First-principles data

tetragonal PtFe8 (I4/mmm); r2SCAN+SOC; net moment 2.44 μB per atom
tetragonal Cu4Pd4Mn(100) slab (I4/mmm), 7.9 Å thick; PBEsol+DMFT; largest lasting moment of a d shell in the paramagnet 3.898 μB; largest instantaneous moment of a d shell 3.993 μB
Zn2Sr, thin (10-11)-oriented layer, thickness ~14 Å, Ba replacing the outermost Sr atoms; HISS; density of states within about 0.2 eV of the Fermi level 0.797 states/eV per atom
tetragonal SnPb3Se2Te2 (P4mm), point defect Li_Sn, 1 out of 4; r2SCAN+rVV10; calculated gap between filled and empty levels 0.000 eV
orthorhombic indium(II) sulfide, point defect Bi_In, doped with 25% bismuth; PBEsol; calculated widest gap near the Fermi level 0.539 eV; calculated gap between filled and empty levels 0.539 eV [experimental value: undoped InS (Pnnm): band gap = 1.9 eV (single crystal, 300 K, optical measurements)]
Ge9C (Cm), (010) surface, 3.9 Å film; PBEsol; density of states within about 0.2 eV of the Fermi level 0.246 states/eV per atom
cubic CmAs(001) slab (Fm-3m), 11.6 Å thick; LDA; calculated band gap 0.00 eV
tetragonal In3PdSc4(110) slab (P4/mmm), 9.3 Å thick; HSEsol (remark: doubtful: it includes the strain energy of another functional's geometry); surface energy 1.21 J/m²
monoclinic LiSb3O8 (P21/c), point defect Mg_Li, 1 out of 4; LDA; calculated widest gap near the Fermi level 0.840 eV; calculated gap between filled and empty levels 0.000 eV
monoclinic AlGa2AsSb2 (P2), point defect Sn_Sb (site 3 of 3), 1 out of 8; HSE06 (remark: doubtful); calculated widest gap near the Fermi level 0.498 eV; net spin moment of the cell 0.000 μB; largest spin moment on one atom 0.000 μB
trigonal Pt2Ge (P31m); HSE06; density of states within about 0.4 eV of the Fermi level 0.149 states/eV per atom
orthorhombic Ir6MnTi5 (Immm); HISS; density of states within about 0.4 eV of the Fermi level 0.258 states/eV per atom; spin polarisation near the Fermi level 19.79 %; largest spin moment on one atom 4.243 μB